With r²SCAN+rVV10, we obtain for BaGa2I6 in R3 a calculated band-gap energy of 2.9 eV.
Calculations on YIn24Al7N32 in P1 with r²SCANh yield a calculated band-gap energy of 1.4 eV.
With HSE06 with spin-orbit coupling, we obtain for TiTeSe in P3m1 a calculated band-gap energy of 0.0 eV.
Calculations on Ag2CuPSe4 in I-4 with r²SCANh yield a calculated band-gap energy of 1.3 eV.
Calculations on Cu2GaTe3 in Cc with DFT-r2SCAN yield a calculated band-gap energy of 0.0 eV.
With G0W0 with spin-orbit coupling, we obtain for Ag2Al2TeSe3 in C2 a calculated band-gap energy of 2.4 eV.
Calculations on BaNb2O6 in Pbam with DFT-HSE06 yield a calculated band-gap energy of 4.1 eV. Measurements on BaNb2O6 (C2221) find a band gap of 3.84 eV (powder, diffuse reflectance).
Calculations on LiSrP in P6_3/mmc with r²SCAN+rVV10 yield a calculated band-gap energy of 1.7 eV.
With DFT-HSE06, we obtain for CuNi7Ta16O48 in P-1 a calculated band-gap energy of 3.5 eV.
With DFT-r2SCAN, we obtain for HfTiAl in P-3m1 a calculated band-gap energy of 0.0 eV.
With DFT-r2SCAN, we obtain for Fe4In in I4/m a calculated band-gap energy of 0.0 eV.
Calculations on ordered Mg0.2Cd0.8Se in I-4 with DD-r²SCANH with spin-orbit coupling yield a calculated band-gap energy of 2.3 eV.
Calculations on Sr2BeO3 in C2/c with DFT-HSE06 yield a calculated band-gap energy of 5.3 eV.
Calculations on ordered Hf0.25Zr0.75O2 in P1 with DD-r²SCANH with spin-orbit coupling yield a calculated band-gap energy of 6.0 eV.
Calculations on MgZnS2 in P-4m2 with r²SCAN+rVV10 yield a calculated band-gap energy of 3.2 eV.
With DFT-r2SCAN, we obtain for LuAgSb2 in P4/nmm a calculated band-gap energy of 0.0 eV.
With DFT-HSE06, we obtain for In3O3N in R-3m a calculated band-gap energy of 1.4 eV.
Calculations on zircon-type TmVO4 with DFT-HSE06 (remark: 4f levels left out) yield a calculated band-gap energy of 4.5 eV. In the lab, it shows a band gap of 3.7 eV (optical measurement).
Calculations on Tc3Ni in P6_3/mmc with DFT-r2SCAN yield a calculated band-gap energy of 0.0 eV.
With DFT-HSE06, we obtain for HfSiO4 in I41/amd a calculated band-gap energy of 7.3 eV. When HfSiO4 (amorphous) is measured, the band gap is 6.0 eV.
With DFT-r2SCAN, we obtain for Ca2Rh3Sn5 in Cmc2_1 a calculated band-gap energy of 0.0 eV.
Calculations on K8Li8Pb7TiF48 in P312 with PBE0 yield a calculated band-gap energy of 6.7 eV.
With DFT-HSE06, we obtain for Y5GaSe4 in I4/m a calculated band-gap energy of 0.0 eV.
Calculations on Pb2O(SO4) in C2/m with DFT-HSE06 yield a calculated band-gap energy of 4.3 eV.